Simulation summary

Within optB88-vdW, BaCu$_2$O$_2$ [I4$_1$/amd, #141] (+2% uniaxial strain parallel to [001]) is found to have a volume per atom of 16.7 A^3/atom. Measurements on unstrained BaCu2O2 (I41/amd) find a volume of 16.48 Å³/atom (diffraction).